Crystal; Space group; System; lab value; Functional; Remark; Result
ScInN2; P4/mmm; -; -; GW (G₀W₀@PBE); -; calculated energy band gap 0.77 eV
AuMn₂Zn; P4/mmm; -; -; PBE; not the ground state; "unit cell dimension a 3.174 Å; unit-cell edge length c 6.121 Å; ρ 10.02 g cm⁻³; mean nearest-neighbour (NN) spacing 2.693 Å"
luzonite-type As₄GaIn₃; P4̄3m; -; As4GaIn3 (alloy, F-43m): band gap = 0.57 eV (13 K, photoluminescence); HSEsol; -; calculated energy band gap 0.69 eV
In2Ga2SSe3; P3m1; -; -; PBE+D3(BJ); -; "unit cell dimension a 3.851 Å; unit-cell edge length c 16.26 Å; ρ 5.073 g cm⁻³; mean nearest-neighbour (NN) spacing 2.535 Å; minimum distance from S to its nearest neighbors 2.423 Å; longest S bond length in the first coordination shell 2.423 Å"
GdTh; Pm3̄m; -; -; r2SCAN; "not the ground state; without LO-TO splitting"; top zone-centre optical mode 86 cm⁻¹
Be₃HgS₄; Cm; -; -; HSE06@PBE; -; calculated direct band gap 2.888 eV
NiRuSi₄; R3̄m; P = 5 GPa; -; r2SCAN; -; calculated energy band gap 0.00 eV
CuGaS2; P3m1; -; -; PBE+U; doubtful; DOS within ~0.2 eV of EF 0.065 states/eV per atom
AgH₄Na₃O₄; Cm; under uniaxial strain of -1.5% in the [010] direction; -; PBEsol; doubtful; mh* (harmonic average over directions) 2.598 mₑ
Mg₄O₈SiTi; P3m1; -; -; SevenNet-l3i5 (machine-learned potential); without LO-TO splitting; top zone-centre optical mode 888 cm⁻¹
O₄TaY; Cmmm; -; O4TaY (P2/c): volume = 12.21 Å³/atom (diffraction); PBE; -; mean atomic volume 13.4 Å³/atom
PbTi2SnO6; P4/mmm; -; -; PET-OMat-S (machine-learned potential); -; lowest zone-center optical phonon frequency (negative if imaginary) -196.0 cm⁻¹